NiAs-type AlP [P63/mmc]
functional: r2SCAN
average volume per atom: 16.0 Å³/atom

LiAgAl2Se4 [I-4]
functional: r2SCAN
average volume per atom: 23.9 Å³/atom

BaCa2UN4 [Fmm2]
functional: r2SCAN
average volume per atom: 16.9 Å³/atom

MnFe4B2P [I4/mcm]
functional: r2SCAN
average volume per atom: 9.8 Å³/atom

Fe5Al6 [I4/mmm]
functional: r2SCAN
average volume per atom: 12.9 Å³/atom

Cu2MgSnS4 [I-42m]
functional: r2SCAN+rVV10
average volume per atom: 20.3 Å³/atom

Ag2CdSiSe3S [Cm]
functional: r2SCAN
average volume per atom: 24.8 Å³/atom

SnWO4 [P213]
functional: r2SCAN
average volume per atom: 16.6 Å³/atom
experiment: SnWO4 (Pnna): volume = 13.65 Å³/atom (diffraction)

CaZn2(PO4)2 [P-1]
functional: HSE06
average volume per atom: 12.9 Å³/atom

Ti3H4 [Fd-3m]
functional: r2SCAN
average volume per atom: 8.8 Å³/atom

Ba3Zn2As4 [C2/m]
functional: r2SCAN+rVV10
average volume per atom: 27.6 Å³/atom
experiment: volume = 28.08 Å³/atom (296 K, diffraction)

SnH6S2Cl6 [P2_13]
functional: r2SCAN+rVV10
average volume per atom: 17.8 Å³/atom